First-principles data

[DFT (r2SCAN)] Sc2MgHfAs4 in #10: magnitude of the Hf quadrupole coupling constant = 362 MHz, highest-frequency Hf NQR line = 75.5 MHz
[DFT (r2SCAN)] Sr3O2(AsO4) in #36: ratio of bulk modulus to shear modulus = 2.23, speed of longitudinal sound waves = 4.79 km/s, shear sound velocity = 2.54 km/s, average sound velocity = 2.84 km/s, Debye characteristic temperature = 331 K, theoretical minimum κL = 0.84 W/(m·K)
[r2SCAN+rVV10] sodium tetrachloromercurate in #65: calculated energy band gap = 2.89 eV
[r2SCAN+rVV10] C11H9ClN2O4 in #2: E_hull = 510 meV atom⁻¹, E_coh per atom = 4.83 eV per atom, crystal density = 1.66 g/cc
[DFT (r2SCAN)] Y3Cu7Zn2 in #166: elastic stiffness C11 = 152 GPa, elastic stiffness C12 = 80.1 GPa, elastic stiffness C13 = 71.4 GPa, elastic stiffness C33 = 176 GPa, elastic stiffness C44 = 43.3 GPa, elastic stiffness C14 = 3.2 GPa
[DFT (r2SCAN)] Sr3In7Ga4 in C2/m: mean atoms-in-molecules (AIM) basin volume for Sr = 20.5 Å^3, mean atoms-in-molecules (AIM) basin volume for In = 28.1 Å^3, mean atoms-in-molecules (AIM) basin volume for Ga = 25.4 Å^3
[hybrid DFT (HSE06)] copper diselenide in #58: calculated energy band gap = 0.00 eV [experiment: CuSe2 (Pa-3): band gap = 0 eV (a metal, no gap)]
[r2SCAN+U+rVV10] Cs2KCr2Br7 in #139: NN Cr–Br separation = 2.62 Å, NN Cs–Br separation = 3.60 Å, NN K–Br separation = 3.63 Å